Simulation summary

Formula	Space group	Method	Average volume per atom [Å³ per atom]	measured
AgInSn3	C2/m	r2SCAN meta-GGA	26	-
Fe3Pt	Fm-3m	r2SCAN meta-GGA	13	Fe3Pt (Pm-3m): volume 12.97 Å³/atom (diffraction)
KBeScS3	Cmcm	r2SCAN meta-GGA	21	-
NbCoAs2	Pnma	r2SCAN meta-GGA	15	-
Sr3Au4In4	Immm	r2SCAN meta-GGA	26	-
VCrIrPt	Pmmm	r2SCAN meta-GGA	14	-
ScNi2Cu	I4/mmm	r2SCAN meta-GGA	13	-
LuRhPo	F-43m	r2SCAN meta-GGA	23	-
Rb3Zn2VF9	P-3m1	r2SCAN+U	14	-
Tl4Y3NpSe8	R-3m	r2SCAN+rVV10	29	-
NaEuPd4	F-43m	r2SCAN meta-GGA	19	-
LiTl3Zr2Se6	C2/m	r2SCAN+rVV10	26	-
CuPt4S8	R-3m	r2SCAN meta-GGA	19	-
CsTaSiSe5	P-1	r2SCAN+rVV10	28	-
BaAgCmSe3	Cmcm	r2SCAN+rVV10	27	-
Sc5Pd3	P63/mcm	r2SCAN meta-GGA	20	-
Sn6TaOF15	Cc	r2SCAN meta-GGA	18	-
Zr8Sn2C3N3	P-3m1	r2SCAN meta-GGA	15	-
Ca2Ir2Pt	Immm	r2SCAN meta-GGA	21	-
ZrNiPtAl	F-43m	r2SCAN meta-GGA	16	-
ZrTiTa2	F-43m	r2SCAN meta-GGA	19	-
Y4W2Al3C3	C2/c	r2SCAN meta-GGA	18	-
RuSbO4	P21/c	r2SCAN meta-GGA	11	-
Hf4In5Al	P4/m	r2SCAN meta-GGA	21	-